Computed values

ZnI2O6 (space group P21) | PBE0@PBE | calculated smallest direct gap: 5.621 eV
Zn<sub>3</sub>SSe<sub>2</sub> (space group P3m1) | LDA | calculated smallest direct gap: 1.297 eV
Cd<sub>2</sub>HgTe<sub>3</sub> (space group I-4m2), -1.6% (001) biaxial strain | HSE06@PBE (remark: doubtful: the k-mesh, or the interpolation on it, may be too coarse) | calculated smallest direct gap: 0.921 eV
WMo3S6Se2 (space group Cm), at 2 GPa | PBE0@PBE | calculated smallest direct gap: 2.608 eV
Sr<sub>2</sub>ZrSnO<sub>6</sub> (space group I4/m), -2.4% (100) biaxial strain | HSE06@PBE | calculated smallest direct gap: 6.326 eV
KLaZr<sub>2</sub>O<sub>6</sub> (space group P4/mmm) | HSE06@PBE | calculated smallest direct gap: 5.147 eV
InGa<sub>2</sub>AlP<sub>4</sub> (space group Pm) | HSE06@PBE | calculated smallest direct gap: 1.856 eV
tetragonal BaTiO3 (space group P4mm), +0.5% biaxial strain in the (001) plane | GW (G0W0@LDA) | calculated smallest direct gap: 3.730 eV [observed: unstrained BaTiO3 (P4mm): smallest direct gap = 3.05 eV (298 K, optical absorption)]
CdI2-type hafnium disulfide, +0.5% (0001) biaxial strain | GW (G0W0@PBE) | calculated smallest direct gap: 2.843 eV
GaAlO<sub>3</sub> (space group R3c), -3% axial strain in the [0001] direction | GW (G0W0@PBE) | calculated smallest direct gap: 5.793 eV [observed: GaAlO3 (alloy, R-3c): band gap = 6.45 eV (film, XPS energy-loss onset)]
LiBiHf<sub>2</sub>O<sub>6</sub> (space group R3), lattice parameters set to LiBiTi<sub>2</sub>O<sub>6</sub> values | GGA-PBEsol | calculated smallest direct gap: 2.505 eV
rhombohedral yttrium oxyfluoride (space group R-3m), initial space group C2/m | rSCAN | calculated smallest direct gap: 5.503 eV [observed: band gap = 7.2 eV (powder)]